Simulation summary

Compound; Space group; Case; Theory; Remark; Calculated energy band gap [eV]; experimental value
Hf3ZrS4Se4; P3m1; sheet, 1 layer; PBE+D3(BJ); -; 0.7; -
SnOS(001) slab; P2_13; t_film = 5.7 Å; LDA; -; 0.4; -
PbSnBa2O6; Fm-3m; -; PBE; -; 0.0; -
SnHfGeSiO8; C2; -; PBE0@PBE; -; 5.3; -
ordered PbTe0.5S0.5(110) slab; P4/mmm; t_film = 12.6 Å; PBE; -; 0.7; -
ordered InSe0.5S0.5; R3m; two-dimensional (2D) nanosheet, thickness 1 layer; LDA (VWN); -; 1.5; -
antimony selenide; -; two-dimensional (2D) nanosheet; HSEsol; -; 1.4; -
Al2GaN3; Pm; -; PBE+D3; -; 3.0; Al2GaN3 (alloy, P63mc): band gap 4.87 eV (film, optical transmittance and reflectance)
2H-molybdenum ditelluride; -; two-dimensional (2D) nanosheet, 2L; HSE06@PBE; -; 1.4; MoTe2 (P63/mmc): optical gap 1.1 eV (monolayer, direct)
InAl2N3; -; (11-20) film, about 10 Å thick (on the ordered crystal's own axes), with Y for the outermost In; HSE06@PBE; -; 2.5; -
ordered Na3OBr0.5I0.5; P4/mmm; -; r2SCAN; -; 2.5; -
BaNCSCl(010) slab; P2_1/m; t_film = 4.6 Å; HSE06@PBE; -; 5.4; -
CuYAs2(100) slab; P4/nmm; t_film = 7.7 Å; LDA; -; 0.0; -
tantalum pentoxide; Cmmm; -; PBEsol; -; 2.2; Ta2O5 (phase not stated): band gap 4.0 eV (n-type)
ramsdellite MnO2; Pnma; -; PW91; not the ground state; 0.7; MnO2 (P42/mnm): band gap 0.26 eV (powder)
Li4Cl3F; Pm-3m; -; PBE; -; 5.9; -